Simulation summary

According to r2SCAN, SrV6O16 (Amm2) has a highest spin moment of any atom of 0.000 μ_B.

According to PBEsol, BaSrReSnO6 (P3m1, trigonal) has a highest spin moment of any atom of 0.342 μ_B.

According to PBE, hexagonal close-packed Tm has a highest spin moment of any atom of 1.213 μ_B. Experiment gives it an ordered moment of 7 μB (hexagonal, for Tm, neutron diffraction).

At the revPBE level, GdAg3B (Pm-3m, cubic) (on the lattice of GdRh3B) shows a highest spin moment of any atom of 7.372 μ_B.

According to optB86b-vdW, cubic LaCrO3 (on the lattice of LaVO3) has a highest spin moment of any atom of 2.628 μ_B. Experimentally, unstrained LaCrO3 (Pnma) has an ordered moment of 2.45 μB (for Cr, 4.2 K).

At the PBEsol level, BaMnSb2 (I4/mmm) (at 4 GPa) shows a highest spin moment of any atom of 3.492 μ_B. In experiments on BaMnSb2 (I4/mmm), the ordered moment is 3.95 μB (for Mn, at 4 K, by neutron diffraction, on a single crystal).

According to PBE, BaNiAuAl2 (P4/nmm, tetragonal) has a highest spin moment of any atom of 0.000 μ_B.

At the PBE+U level, AgCrS2 (R3m, rhombohedral) (+1% biaxial strain in the (0001) plane) shows a highest spin moment of any atom of 3.306 μ_B, a strain energy per atom of 1.246 meV per atom and an average of the two in-plane principal stresses (tension taken as positive) of 1.103 GPa. As measured, AgCrS2 (R3m) has an ordered moment of 2.66 μB (for Cr, at 1.5 K, by neutron diffraction, on a powder).